K$_{2}$PdSe$_{10}$ (Pbam); rev-vdW-DF2; ΔE$_{f}$: -0.37 eV/atom
cubic BaZrO$_{3}$ (Pm-3m); LAK; ΔE$_{f}$: -3.60 eV/atom [measured: formation enthalpy -1780 kJ/mol (298 K, Barin's thermochemical tables)]
rock salt LiI; LDA; ΔE$_{f}$: -1.25 eV/atom [measured: formation enthalpy -270.08 kJ/mol (single crystal, 298.15 K, solution calorimetry)]
Cs$_{3}$Nb$_{2}$AsSe$_{11}$ (Cc); GGA-PBE; ΔE$_{f}$: -0.78 eV/atom
YNiC$_{2}$ (Amm2); vdW-DF-cx; ΔE$_{f}$: -0.44 eV/atom
Heusler Rh$_{2}$CuSn; SCAN; ΔE$_{f}$: -0.34 eV/atom
Na$_{2}$CdGe$_{2}$Se$_{6}$ (Cc); BEEF-vdW; ΔE$_{f}$: -0.62 eV/atom
MnPS3 (C2/m); GGA-PBEsol; ΔE$_{f}$: -0.37 eV/atom
Cd$_{4}$As$_{2}$Br$_{3}$ (Pa-3); r2SCAN+D4; ΔE$_{f}$: -0.63 eV/atom
matlockite-type SrClF (P4/nmm); revTPSS; ΔE$_{f}$: -3.30 eV/atom
cubic BaTiO$_{3}$; BLYP; ΔE$_{f}$: -3.19 eV/atom [measured: BaTiO3 (P4mm): formation enthalpy -1659.8 kJ/mol (298 K)]
alpha-BeH$_{2}$ (Ibam); PET-OMat (a learned potential that was trained on PBE), at its own relaxed structure and not DFT's; ΔE$_{f}$: -0.06 eV/atom [measured: BeH2 (phase not stated): formation enthalpy -4.6 kcal/mol (298.15 K)]
B2 ScAu; PET-OMat (a learned potential that was trained on PBE), at its own relaxed structure and not DFT's; ΔE$_{f}$: -0.82 eV/atom [measured: formation enthalpy -152 kJ/mol]
cubanite (CuFe$_{2}$S$_{3}$); PBE+D3 (remark: D3 may have made this false); ΔE$_{f}$: -0.45 eV/atom
Sm2Mn3Sb4S12 (C2/m); optB88-vdW; ΔE$_{f}$: -0.88 eV/atom
Cs2Ba3(P2O7)2 (P212121); r²SCAN; ΔE$_{f}$: -2.85 eV/atom